At the EAM (force field) level, monoclinic Ni2PdFe3 (space group C2/m) (-2% biaxial strain in the (001) plane) shows an energy relative to the unstrained cell of 7.999 meV/atom and a mean in-plane stress, positive in tension of -5.428 GPa.
At the optB88-vdW level, orthorhombic ZnMg3O4 (space group Cmmm) shows a transverse speed of sound in a polycrystal of 4.981 km/s and an elastic Debye temperature of 767.6 K.
At the DFT-PBEsol level, AgCuSn2 (space group P-3m1) shows an energy of formation of -0.03 eV/atom.
According to DFT-PBE, orthorhombic V2Ti2HfN5 (space group Immm) (+4.5% shear strain between [100] and [001]) has a calculated band gap of 0.00 eV.
At the rev-vdW-DF2 level, orthorhombic NbMnS4 (space group Amm2) (+0.8% biaxial strain in the (100) plane) shows a volume of 18.2 Å³/atom.
At the vdW-DF2 level, orthorhombic GaAl2Sc3N6 (space group Pmm2) shows a mean electron mass of 0.40 m_e.
According to DFT-PBEsol, monoclinic Zn4Te3S (space group Cm) (+2% uniaxial strain along [010]) has a mean electron mass of 0.12 m_e.
According to PET-OMat-S+D3(BJ) (machine-learned potential), In3As2Sb (space group P1) has an elastic Debye temperature of 211.4 K.
At the DFT-PBEsol level, a two-dimensional crystal of H2ZnO2 shows an ionization energy of 3.76 eV.
According to DFT-PBEsol, aluminium antimonide (+3% biaxial strain in the (111) plane) has a hole mass (harmonic mean over directions) of 0.159 m_e, an energy relative to the unstrained cell of 17.83 meV/atom and a mean in-plane stress, positive in tension of 3.141 GPa. In the lab, unstrained AlSb (zincblende, F-43m) shows a hole mass of 0.4 m_e (300 K).
According to HSE06@PBE, cristobalite-type germanium oxide (space group P4_12_12) (+1.6% biaxial strain in the (110) plane, other dimensions held) has a calculated band gap of 5.29 eV. In experiments on unstrained GeO2 (rutile, P42/mnm), the band gap is 4.68 eV.
According to DFT-PBEsol, rhombohedral AlIn3N4 (space group R3m) has a lattice constant a of 3.415 Å, a lattice constant c of 33.77 Å, a density of 6.244 g/cm³ and a mean distance to the nearest neighbour of 2.051 Å.
At the HSEsol level, rhombohedral BaTiO3 (space group R3m) shows a calculated smallest direct gap of 3.909 eV. In the lab, BaTiO3 (tetragonal, P4mm) shows a smallest direct gap of 3.05 eV (single crystal, 298 K, from k^2 extrapolation, optical absorption edge).
At the MACE-MPA-0+D3(BJ) (machine-learned potential) level, trigonal Sn2S3Se (space group P3m1) shows an elastic constant C44 of 10.13 GPa and a Poisson's ratio (Hill average) of 0.255.
At the DFT-PBEsol level, cubic strontium titanium oxide (-1% uniaxial strain along [001]) shows an energy relative to the unstrained cell of 1.235 meV/atom and a uniaxial stress, positive in tension of -3.145 GPa.
At the DFT-PBEsol level, tetragonal NbSiBi (space group P4/nmm) shows a lowest optical phonon at the zone centre (negative if imaginary) of 84.51 cm⁻¹.
According to DFT-PBEsol, TaNbAs2P2 (space group Cm) (+1% uniaxial strain along [001]) has a lattice constant a of 9.078 Å, a lattice constant b of 3.296 Å, a lattice constant c of 13.53 Å, a density of 8.030 g/cm³, a mean distance to the nearest neighbour of 2.515 Å and a shortest distance from Nb to its first shell of neighbours of 2.572 Å.
At the DFT (LDA) level, Ge3N4 (space group I-43d) shows an energy of formation of -0.42 eV/atom. As measured, Ge3N4 (phase not stated) has a formation enthalpy of -61.9 kJ/mol, or -0.0917 eV/atom (298 K).
At the DFT-PBEsol level, δ3-molybdenum mononitride (+0.75% biaxial strain in the (0001) plane) shows a density of states within about 0.4 eV of the Fermi level of 0.394 states/eV per atom, an energy relative to the unstrained cell of 1.859 meV/atom and a mean in-plane stress, positive in tension of 4.747 GPa.
At the MACE-MPA-0 (machine-learned potential) level, orthorhombic MnInSr2O5F (space group Pmmm) (remark: not the ground state) shows a shear modulus (Hill average) of 64.88 GPa, a Young's modulus (Hill average) of 162.3 GPa, a Poisson's ratio (Hill average) of 0.251, a longitudinal speed of sound in a polycrystal of 5.986 km/s, a transverse speed of sound in a polycrystal of 3.451 km/s and an elastic Debye temperature of 478.7 K.
At the DFT-PBEsol level, bcc elemental iron shows a net moment of 2.10 μB/atom. When it is measured, the saturation moment per atom is 2.22 μB (ground state).
At the DFT-PBE level, PbSi3C2Ge2 (space group Pm) (+2% uniaxial strain along [001], other dimensions held) shows a density of states within about 0.4 eV of the Fermi level of 0.205 states/eV per atom.
At the r2SCAN+rVV10 level, hexagonal pentatantalum trisilicide (space group P6_3/mcm) (+2% biaxial strain in the (0001) plane, other dimensions held) shows a density of states within about 0.4 eV of the Fermi level of 0.612 states/eV per atom.
At the DFT-PBE level, aluminium nitride shows a volume of 10.7 Å³/atom. As measured, it has a volume of 10.43 Å³/atom (diffraction).